cubic perovskite SrFeO₃, +2% biaxial strain parallel to (001), zero out-of-plane strain | DFT-HSE06 | density of states within about 0.2 eV of the Fermi energy 0.070 states/eV per atom | spin polarization near the Fermi level 99.99 % | largest on-site spin moment 3.730 Bohr magnetons [experimental value: SrFeO3 (Pm-3m): ordered moment = 2.96 μB (for Fe, at 2 K, by neutron diffraction, on a single crystal)]
tetragonal SrTaNO₂ [#99] | HISS+SOC | elastic Debye temperature θD 484.6 K
Sc4Ni3In [R-3m] | PET-OMat-S (machine-learned potential) | bulk modulus B 94 GPa
rhombohedral PbHgSSe [#166] | DFT-PBEsol | heat of formation -0.31 eV per atom
tetragonal Sr₂ScO₃F [#129] | SevenNet-l3i5 (machine-learned potential) | V/N 15.6 Å3/atom
rhombohedral magnesium nitride (Mg₂N) [#166] | PET-OMAD-S (machine-learned potential) (remark: doubtful: it includes the strain energy of another functional's geometry) | heat of formation -0.58 eV per atom
antiperovskite Ca3SnO [Pm-3m], -1.5% uniaxial strain along [111] | DFT-r2SCAN | strain energy 2.210 meV atom⁻¹ | σ (uniaxial, tension positive) -1.968 GPa
trigonal W₂Ru₇Co intermetallic [#156], [1-100]–[0001] shear strain: +4.5% | BEEF-vdW | net magnetic moment μ 0.05 μB/atom
tetragonal Sc₃Fe₂Au intermetallic [#123] | DFT-PBEsol (remark: without LO-TO splitting) | highest optical phonon frequency at Γ 315 cm^-1
AlN [Fm-3m], +1.5% uniaxial strain along [001] | WC | CBM effective mass 0.39 mₑ
NbCu3Al2 [P63/mmc] | SevenNet-0 (machine-learned potential) (remark: without LO-TO splitting) | highest optical phonon frequency at Γ 334 cm^-1
tetragonal yttrium nickel zinc germanide (Y₂Ni₃ZnGe₄) [#115], P = 12 GPa | DFT-r2SCAN | V/N 15.0 Å3/atom